Pb₃SnS₂Se₂ (space group Cmmm) | PET-MAD-S 1.6 (machine-learned potential) | bulk modulus B0 52 GPa
Rb₂HgSnTe₄ (space group I4̄2m) | DFT (LDA) | calculated band gap 0.29 eV
Cs₂Mg₂PSb (space group P4mm) | PET-MAD-S 1.6 (machine-learned potential) | elastic tensor component C44 13.85 GPa | Poisson's ratio (Hill) 0.189 | aggregate compressional wave velocity VP 3.255 km s⁻¹ | S-wave velocity of the polycrystalline material 2.017 km s⁻¹ | Debye temperature from elastic wave velocities 207.8 K
KNa2Sb (space group Fm-3m), +0.8% biaxial strain in the (001) plane | DFT (LDA) | calculated band gap 0.87 eV; vs expt.: KNa2Sb (cubic, AlCu2Mn type, Fm-3m): band gap 1.0 eV (p-type)
VSi₂ (space group Fddd) | mBEEF | mean density of states in a window of roughly ±0.2 eV centred on EF 0.426 states/eV per atom | E − E(P6422) 25.02 meV/atom
MgLa (space group P4/nmm) | DFT-PBEsol | resistivity ρ at 300 K 51.4 μΩ·cm
MnAl2 (space group P6/mmm) | DFT-HSE06 (remark: not the ground state) | mean density of states in a window of roughly ±0.4 eV centred on EF 0.370 states/eV per atom | spin polarisation near the Fermi level 4.69 % | highest Γ-point phonon frequency of the simulation cell 338.0 cm-1 | highest spin magnetic moment among all atomic sites 4.180 μ_B
Hf₂ZrIr₆Pt₃ (space group C2/m), ε_biax = +0.75% in the (001) plane | DFT-r2SCAN (remark: without LO-TO splitting) | ω_max(Γ) 213 cm-1
body-centered cubic Ta, +1.2% [111] uniaxial strain | HISS+SOC | cell volume per atom 18.2 Å³/atom; vs expt.: unstrained Ta (Im-3m): volume 18.06 Å³/atom (diffraction)
Mg₆IrRh₂Cu₃ (space group C2/m), external pressure of 12 GPa | DFT-PBEsol | cell volume per atom 13.4 Å³/atom
LuZnNO (space group P4/mmm) | vdW-DF2 | mean density of states in a window of roughly ±0.2 eV centred on EF 0.018 states/eV per atom
SrCdO2 (space group R-3m) | B3PW91 | calculated smallest valence-to-conduction band gap at the same k-point 3.823 eV
Sr₂PtPd₃ (space group R3̄m) | DFT-PBEsol | bulk modulus B0 106 GPa
Cd3HgS3Te (space group R3m) | DFT-r2SCAN (remark: without LO-TO splitting) | ω_max(Γ) 264 cm-1
Ti₃LiAl₂ (space group Cmmm) | DFT-HSE06 | mean density of states in a window of roughly ±0.2 eV centred on EF 0.639 states/eV per atom
Au, +3% [001] uniaxial strain | OFR2 | mean density of states in a window of roughly ±0.2 eV centred on EF 0.282 states/eV per atom | Fermi-surface average of vF 13.60 10⁵ m/s | directionally averaged bare plasma frequency 8.968 eV | basal-plane Drude plasma energy ħω_p 8.969 eV | unscreened plasma frequency along c 8.964 eV | bulk resistivity × MFP, directional mean 8.423 10⁻¹⁶ Ω m²; vs expt.: unstrained Au (Fm-3m): plasma energy 9 eV, plasma energy 9 eV (Drude, interband term separate)
Rb3K3Hg3Te2Se (space group Imm2), at 1 GPa | DFT-PBEsol | orientationally averaged electronic relative permittivity εr,∞ 6.951 | zero-frequency electronic refractive index (directional average) 2.636
TaNb3Mo4 (space group Pmmm), -0.8% uniaxial strain along [010] | DFT-r2SCAN | unit-cell parameter a 3.222 Å | b-axis length 4.514 Å | c 9.143 Å | ρ_calc 10.53 g cm⁻³ | mean NN distance 2.773 Å | shortest Mo nearest-neighbour distance 2.773 Å
IrNiSn₄ (space group P4/mmm) | DFT-PBEsol | lowest optical phonon frequency at Γ (imaginary shown as negative) 81.64 cm-1
orthorhombic perovskite MgTiO₃ | PET-OMAD-S+D3(BJ) (machine-learned potential) | cell volume per atom 9.6 Å³/atom; vs expt.: MgTiO3 (R-3): volume 10.26 Å³/atom (diffraction)
InGa₂SbAs₂ (space group Imm2) | HSE12 | calculated smallest valence-to-conduction band gap at the same k-point 0.671 eV | hole effective mass (harmonic mean over directions) 0.102 m0
Ti₃ZnGa₃Ge₂ (space group P6̄2m), keeping the Sc₃ZnGa₃Ge₂ lattice | PBEsol+DMFT | maximum long-time d-shell magnetic moment in the paramagnetic phase 0.304 μ_B | max. d-shell μ_inst 1.712 μ_B | effective mass enhancement 1.302
Mg₃ZnHg₂O₆ (space group Pm) | r²SCAN+D3(BJ)-ATM | formation enthalpy -1.89 eV/atom
Pb₂CdSnTe₄ (space group R3m) | PET-OMat-S (machine-learned potential) | elastic tensor component C44 12.74 GPa | Poisson's ratio (Hill) 0.349 | aggregate compressional wave velocity VP 2.552 km s⁻¹ | S-wave velocity of the polycrystalline material 1.228 km s⁻¹ | Debye temperature from elastic wave velocities 128.0 K
TaNi₅ (space group P6̄2m), -4.5% [0001] uniaxial strain | DFT-r2SCAN | cell volume per atom 11.3 Å³/atom
Sr₂Zn₂Al (space group Immm) | DFT-PBEsol | mean density of states in a window of roughly ±0.2 eV centred on EF 0.593 states/eV per atom | Voigt–Reuss–Hill shear modulus 22.54 GPa | E_Hill 56.08 GPa | Poisson's ratio (Hill) 0.244 | aggregate compressional wave velocity VP 3.915 km s⁻¹ | S-wave velocity of the polycrystalline material 2.278 km s⁻¹
MgLa₂GeO₆ (space group R3̄), external pressure of 15 GPa | PBE0 (remark: without LO-TO splitting) | ω_max(Γ) 822 cm-1
Ba₂Ag₂S₂Se (space group C2/m), ε_biax = +3% in the (001) plane | SevenNet-l3i5 (machine-learned potential) | cell volume per atom 30.1 Å³/atom
Ca₂MgPd₂ (space group Immm), ε_biax = +2.4% in the (001) plane | PET-OMAD-S (machine-learned potential) | cell volume per atom 22.7 Å³/atom
CaGeIn₄O₈ (space group R3m) | DFT-r2SCAN | cell volume per atom 13.9 Å³/atom
A15 V₃Pt (space group Pm3̄n), ε_biax = +1.6% in the (001) plane | DFT (LDA) | cell volume per atom 13.4 Å³/atom; vs expt.: unstrained V3Pt (Pm-3n): volume 13.95 Å³/atom (diffraction)
Na2CuAg3Cl6 (space group C2), -1.2% biaxial strain in the (100) plane | DFT-r2SCAN | mean in-plane normal stress in the tension-positive convention -0.272 GPa